Simulation summary

When the (110) surface of AgIn (Pm-3m) is calculated with r²SCAN+rVV10 (remark: perhaps lowered by a distortion), the specific surface energy is 0.6 J m-2.
We ran r2SCAN on rhombohedral AgUS₃ (R3c, #161) and found that its compression modulus is 70 GPa.
When tetragonal Sr₇LaV₄O₁₆ (P4mm, #99) (double counting: fixed, bands: r2scan, kelvin: 600) is calculated with r²SCAN+DMFT at 600 K with a fixed double counting, paramagnetic, with an assumed rate for phonons (remark: with mostly assumed scattering), the paramagnetic ρ_DMFT(600 K) is 257 μΩ cm.
When monoclinic SnGeSeS (P2₁/m, #11) (wavelength: 670, thickness: 2500, diameter: 30, bias: 5, gap: HSE06, bands: semilocal, shift: 0.36) is calculated with HSE06, with r²SCAN's spin-orbit correction and a shift set by hand (remark: with an input set by hand), the calculated absorber energy bandgap (Eg) in the photodiode is 1.63 eV.
When orthorhombic Ca₂GeO₄ (Pbca, #61) is calculated with r2SCAN, the V/N is 12 A^3/atom. In experiments on Ca2GeO4 (Pnma), the volume is 14.46 Å³/atom (295 K, diffraction).
When orthorhombic ordered W₀.₅Mo₀.₅S₂ (Pmmn, #59) is calculated with HSE06, the calculated direct band gap is 2.15 eV. Experiment gives W0.5Mo0.5S2 (alloy, P63/mmc) a smallest direct gap of 1.85 eV (photoluminescence).
We ran r²SCAN+rVV10 on orthorhombic CsKIn₂Sb₈ (Pmn2₁, #31) and found that its shear modulus is 14 GPa and its tensile modulus is 36 GPa.
We ran HSE06 on tetragonal AgCuIn₂S₄ (I4̄, #82) and found that its calculated band gap Eg is 1.2 eV.
We ran r2SCAN on tetragonal FePt₂Zn (P4/mmm, #123) and found that its V/N is 14 A^3/atom.
We ran r²SCAN+rVV10 on the (11-20) surface of K2HfReO6 (R-3m) and found that its specific surface energy is 0.9 J m-2.
When tetragonal Th₅AlSi₂ (I4/mcm, #140) is calculated with r2SCAN, the shear modulus is 34 GPa and the tensile modulus is 87 GPa.
When orthorhombic TiSnO₄ (Cmm2, #35) is calculated with r2SCAN, the static εr is 28.
We ran r2SCAN on the monoclinic Ta₅Nb₄Ni₂₈ (001) surface (C2/m, #12) (ISPIN = 1) and found that its specific surface energy is 2.8 J m-2.
We ran r2SCAN on monoclinic GaRh₃O₆ (Pc, #7) and found that its V/N is 10 A^3/atom.
We ran r²SCAN+U on Ba3Mo2O8 (C2/c) and found that its compression modulus is 58 GPa.
When rhombohedral HfMo₆S₈ (R3̄, #148) is calculated with HSE06, the calculated direct band gap is 1.00 eV and the bandgap calculated with spin–orbit coupling (SOC) is 0.88 eV.
We ran strained cells' levels (r²SCAN, without spin-orbit coupling) on rutile GeO2 (P42/mnm) (temperature: 300, bands: hse06, carriers: electrons, doping: 19) and found that its deformation potential constant E1 for electrons is 13.7 eV.
We ran HSE06 on orthorhombic Ca₃Sb₂ (Pnma, #62) and found that its calculated direct band gap is 1.43 eV.
When CuTeCl5 (P4/n) is calculated with AMSET without the carriers' screening of phonons (r²SCAN's bands fitted to HSE06's, with spin-orbit coupling), the μe (AMSET, 300 K) is 14 cm²/Vs, the peak n-type thermoelectric power factor S²σ at 300 K from AMSET is 5.1 μW/(cm K²), the n-type Seebeck coefficient S (10¹⁹ cm⁻³, 300 K, AMSET) is -347 μV K⁻¹, the maximum n-type thermoelectric figure of merit at 300 K for an assumed κL is 0.13, the electron mobility μe at 300 K along the second-highest-mobility axis (AMSET) is 2 cm²/Vs and the inverse electron lifetime due to polar phonons in the impurity-free crystal at 300 K is 207.1 per ps.
When Pb5Bi4Ge2Te13 (P-1) is calculated with r²SCAN+rVV10, the ρ is 7.44 g/cm³, the energy above the lowest-energy combination of other phases is 50 meV/atom and the cohesive energy is 3.05 eV atom⁻¹.
When tetragonal InTaO₃ (P4mm, #99) (ISPIN = 1) is calculated with r²SCANh, the heat of formation is -2.3 eV atom⁻¹.
When the orthorhombic Ba₂MoO₅ (010) surface (P2₁2₁2₁, #19) is calculated with r2SCAN, the ionization energy is 4.0 eV.
We ran r²SCAN, for the best-conducting or the mean polarisation on LiY3S4 (Pm-3m) and found that its ħω at interband Im ε = 1 (best-conducting or mean polarization) is 1.40 eV and its lowest plasmon energy ħω_p (highest-conductivity or averaged polarization) is 2.27 eV.
When rhombohedral NaCaI₃ (R3̄, #148) is calculated with r2SCAN, the ρ is 3.72 g/cm³, the energy above the lowest-energy combination of other phases is 17 meV/atom and the cohesive energy is 3.08 eV atom⁻¹.
When orthorhombic Hf₄TiSn₃O₁₆ (Immm, #71) is calculated with r2SCAN, the ρ is 7.83 g/cm³, the energy above the lowest-energy combination of other phases is 43 meV/atom and the cohesive energy is 6.53 eV atom⁻¹.
We ran PBEsol, with HSE06's band energies on wurtzite GaN (P63mc) and found that its acoustic-phonon contribution to the hole resistivity, to the nearest 5% is 40 %, its hole transport lifetime τtr is 53 fs, its μp ∥ c (uniaxial crystal) is 49 cm²/Vs, its μp along the axis of maximum hole mobility, from full matrix elements is 67 cm²/Vs, its abs(S) at nh = 10¹⁸ cm⁻³ (same model) is 560 μV K⁻¹ and its m*_DOS,h (HSE06 bands) is 2.07 m0.
We ran r²SCAN+U on orthorhombic GdTiMoO₆ (Pmc2₁, #26) and found that its frequency of the lowest Γ-point optical mode is 38 1/cm.
When trigonal ZnGaON (P3m1, #156) is calculated with HSE06 with spin-orbit coupling where it matters, over all directions, the average electron effective mass is 0.23 m0.
We ran r2SCAN on LiMgCuGa (F-43m) and found that its shear modulus is 46 GPa and its tensile modulus is 113 GPa.
When the triclinic Pt₉AuAs₂Se₆ (102) surface (P1, #1) is calculated with PBEsol, the specific surface energy is 1.0 J m-2.
When CsSiAsTe (P63mc) (temperature: 300) is calculated with HSE06, the maximum directional lattice thermal conductivity κ_lat at T = 300 K (BTE with HSE06 force constants) is 1.67 W m⁻¹ K⁻¹, the HSE06-BTE average κ_lat at 300 K with no isotope scattering is 0.76 W m⁻¹ K⁻¹, the relative weight of the four-phonon channel in the scattering of phonons that carry heat, from HSE06-based Boltzmann transport at 300 K is 12.6 %, the phonon mean free path at 50% cumulative lattice thermal conductivity at 300 K (BTE, HSE06) is 9.7 nm, the HSE06 lattice thermal conductivity in the a direction at 300 K from the phonon BTE is 0.25 W m⁻¹ K⁻¹ and the BTE-calculated LTC along the b axis at 300 K using HSE06 is 0.25 W m⁻¹ K⁻¹.
We ran HSE06 on orthorhombic RbAl₃SiSb₂ (Ama2, #40) and found that its net magnetic moment μ is 0.0 μB per atom.